Within r2SCAN meta-GGA, a Sn-for-Sb substitution (Sn$_\text{Sb}$) (site 3 of 6) in Ga$_{7}$AsSb$_{6}$ [Cm, #8] (1-in-18 replacement) is found to have a lattice parameter along the a axis of 7.434 Å, a lattice constant b of 4.290 Å, a lattice constant c of 24.68 Å, a ⟨d⟩ from the doped site to its 4 NNs of 2.612 Å and a ΔV/V (per-atom volumes) of -0.022 %.
Within PBE0, β-InSe is found to have a calculated max. energy gap near E$_{F}$ of 1.833 eV and a calculated energy gap between occupied and unoccupied states of 1.833 eV. In the lab, it shows a band gap of 1.28 eV.
Within DFT (PBEsol), Ti$_{2}$Ga [P6$_{3}$/mmc, #194] is found to have a cell volume per atom of 16 Å3/atom. In experiments on it, the volume is 16.15 Å³/atom (diffraction).
CdCl$_{2}$ [P$\bar{3}$m1, #164] was studied in PBE+D3(BJ), where its lattice parameter along the a axis equals 3.854 Å, its ρ$_{calc}$ equals 4.056 g cm⁻³, its mean nearest-neighbor separation equals 2.652 Å and its mean bond length at the Cd site for 6-fold coordination equals 2.652 Å. In experiments on CdCl2 (C19, R-3m), the density is 4.049 g/cm³.